| formula | space group | functional | volume [Å³/atom] | expt. |
|---|---|---|---|---|
| MoTi3Sr4O12 | #12 | r2SCAN+U | 12.2 | - |
| InZn2Pd2Ti | #164 | r2SCAN | 15.8 | - |
| In2Pt3PdY2 | #156 | r2SCAN | 20.2 | - |
| La5Sn2Se2 | Cmce | r2SCAN+rVV10 | 30.0 | - |
| Sc2ZrNi3Al3 | Amm2 | r2SCAN | 15.7 | - |
| Heusler SnHfRu2 | #225 | r2SCAN | 16.4 | - |
| Sr2Ni4AlGe3 | P-4m2 | r2SCAN | 17.3 | - |
| Ga4PtRhSr2 | #38 | r2SCAN | 21.5 | - |
| C2H2BF3IN | #14 | r2SCAN+rVV10 | 13.8 | volume = 14.87 Å³/atom (173 K, diffraction) |
| Sc8Ag2In | C2/m | r2SCAN | 22.8 | - |
| WNbB2 | #26 | r2SCAN | 10.8 | - |
| YOS | #64 | r2SCAN | 16.6 | - |
| dicobalt trisulfate (Co2(SO4)3) | #60 | r2SCAN+U | 12.2 | - |
| NaTlW2O8 | P2/c | r2SCAN | 12.7 | - |
| Zn2Pd4MgLa | #166 | r2SCAN | 17.6 | - |
| La2CuSn3 | Cm | r2SCAN | 26.5 | - |
| Os3NiYb2 | #166 | r2SCAN | 16.8 | - |
| CuCo2MnN | #123 | r2SCAN | 10.8 | - |
| Al5Cu7Ti | #44 | r2SCAN | 13.3 | - |
| Co16TiY2 | #160 | r2SCAN | 12.8 | - |
| InZn2MgAc | #119 | r2SCAN | 23.8 | - |
| Au4Hf3Ge2 | #189 | r2SCAN | 18.2 | - |
| BaK2I4 | #12 | r2SCAN+rVV10 | 48.9 | - |
| Al3Ag4Y2 | #69 | r2SCAN | 19.1 | - |
| ReMnPb2O6 | #107 | r2SCAN+U | 13.9 | - |
| Hf4NiPt | I422 | r2SCAN | 18.8 | - |
| GaNbHfC | #164 | r2SCAN | 15.3 | - |
| CdB12H12 | #9 | r2SCAN+rVV10 | 8.8 | - |
| Na3Li2PuO6 | C2/m | r2SCAN | 11.2 | - |
| Bi2Sc5 | #63 | r2SCAN | 24.6 | - |
| SnCoAs | #31 | r2SCAN | 17.7 | - |
| ScYTe | #129 | r2SCAN+rVV10 | 24.9 | - |